* TiVO4 [Pnc2]: SCAN (remark: doubtful: it includes the strain energy of another functional's geometry) formation energy from the elements -3.03 eV per atom
* CdZnS2 (11-20) [P3m1], 5.9 Å thick: HSE06@PBE calculated lowest direct band-gap energy E_dir 3.265 eV
* InGaAlSb3 (100) [Imm2], 8.9 Å thick: PBEsol EA 4.02 eV
* AgAlSSe [Cc], (010) surface, 8.2 Å film: PBE surface energy 0.36 J m-2
* alpha-TiCl3 [R-3], Co substituting for Ti, 25% Co: rev-vdW-DF2 cell length a 5.968 angstrom, c 17.19 angstrom, average distance from the dopant site to its 6 nearest neighbors 2.402 angstrom, atomic volume change ΔΩ/Ω_0 -0.854 %
* Mg8Si3Ge [Pm-3m]: LDA volume per atom 20.9 Å³ per atom
* AuCuAl4 [I422]: PBE density of electronic states g(E) within roughly 0.4 eV on either side of the Fermi level 0.327 states/eV per atom
* HfTaC2 [P4/mmm]: PBEsol (remark: without LO-TO splitting) ω_max(Γ) 639 cm⁻¹
* Sb2As2Se3Te3 [Cm]: revTPSS calculated widest gap in the density of states around E_F 0.258 eV, calculated gap between the highest occupied and lowest unoccupied levels 0.258 eV
* Sr3CdIrO6 [R-3c]: LDA cell length a 9.409 angstrom, c 11.58 angstrom, volumetric mass density 7.446 g cm⁻³, average nearest-neighbor distance ⟨d_NN⟩ 2.160 angstrom, Cd–neighbour distance averaged over the 6 closest atoms 2.305 angstrom [experiment: a = 9.657 Å (powder)]
* GaS [R-3m], nanosheet, number of layers: 2: revPBE+D3(BJ) EA 3.68 eV
* Ag8O3F [P-3m1]: SevenNet-l3i5 (machine-learned potential) formation energy from the elements -0.18 eV per atom